Computed values

r²SCAN+U gives double perovskite Ca3WO6 an E_form of -3.1 eV atom⁻¹. Measurements on it find a formation enthalpy of -2930 kJ/mol (298 K, thermochemical tables).
the study of adsorption in HSE06+D4 (starting from r²SCAN's structures) gives the (010) surface of AgGeSiP3 (space group Cm) (remark: at this coverage) a HSE06-D4 Ead of H of -0.22 eV.
r2SCAN gives pyrochlore Mn2Sb2O7 a largest atomic magnetic moment of 4.28 μ_B, a Js of 0.00 T and an energetic preference for ferromagnetism over the lowest-lying alternative ordering of -11 meV per magnetic atom.
r2SCAN gives Ta4NiGe (space group P4/mcc) a mean atomic volume of 16 A^3/atom.
r²SCAN with the RPA's correction predicts that the Va_Cu^0 defect in CuPt2S4 (space group P2/m) has a copper vacancy energy E_vac with the random-phase approximation (RPA) correction of 1.21 eV.
r2SCAN predicts that the (110) surface of LaRu4B4 (space group P42/n) (remark: on (110), with the saddle 0.76 eV below the gas) has an energy barrier for dissociating gaseous H2O on the surface (r²SCAN) of 0.00 eV.
r²SCAN+rVV10 gives Pr(CN2)F (space group Cmcm) an E_form of -1.9 eV atom⁻¹.
r2SCAN gives GaS (space group Pnnm) a mean atomic volume of 23 A^3/atom. As measured, GaS (P63/mmc) has a volume of 21.57 Å³/atom (diffraction).
the study of doping limits (r²SCAN, against HSE06's band edges) gives Mg2ZnS3 (space group Cmc2_1) a p-type doping limit above the VBM of 0.23 eV and an n-type doping limit (E_CBM − EF) of 0.27 eV.
r2SCAN gives MnIr3 (space group P63/mmc) a ρ of 18.88 g/cc, an energy above the convex hull of competing phases of 54 meV/atom, an E_coh per atom of 6.35 eV atom⁻¹ and a density of states at the Fermi level of 0.95 per eV per atom.
r2SCAN gives NaBa3VO6 (space group R-3c) a separation between the self-trapped electron level and the bottom of the conduction band of 1.32 eV and an electron self-trapping energy of 0.53 eV.
r2SCAN gives La2Pd3Cd(1 1 0) (space group Pnma) a work function Φ of 2.9 eV.
an optimally tuned hybrid (PBE-based) predicts that corundum-type In2O3 (space group R-3c) has an optimally tuned short-range exact-exchange fraction of 22.1 % and a spread of the Wannier function used for tuning of 1.27 Å².
r²SCAN+rVV10 predicts that CuIn3Al8Sb12(2 3 1) (space group P1) has an E_surf of 0.7 J/m².
r2SCAN gives the (001) surface of LaMnN2 (space group Pmmn) an adsorption energy E_ads of O at the r2SCAN level of 0.375 eV.
r²SCAN+U+rVV10 predicts that NiUO4 (space group Imma) has a computed smallest direct band-gap energy Eg,dir of 1.77 eV.
PBEsol gives YW15Rh48 (space group Fmm2) a G of 154 GPa and a modulus of elasticity in tension of 395 GPa.
r²SCAN+rVV10, harmonic gives AgGa5O8 (space group F-43m) a lowest Γ-point optical phonon frequency (r2SCAN, negative if imaginary) of 83 cm⁻¹, a max. phonon frequency at q = 0 (r2SCAN, without NAC) of 784 cm⁻¹, a softest cell-doubling zone-boundary phonon in r2SCAN (imaginary frequencies given as negative) of -6 cm⁻¹ and an ω_max (r2SCAN) of 784 cm⁻¹.
r²SCANh gives Sc3AgN (space group I4/mcm) a mean atomic volume of 17 A^3/atom.
r2SCAN predicts that Sc6SbSe5 (space group C2/m) has an E_form of -1.7 eV atom⁻¹.
r²SCAN+U predicts that Li4V5O10 (space group P1) has an E_form of -2.5 eV atom⁻¹.
r2SCAN predicts that AgAlSnSe4 (space group I-4) has a lowest formation energy of an AB + BA antisite defect pair of 0.25 eV.
r2SCAN gives CuPt5S8(1 1 1) (space group F-43m) an E_surf of 0.6 J/m².
r2SCAN gives Pd8As2P (space group C2/m) a total magnetic moment per atom of 0.0 μB per atom.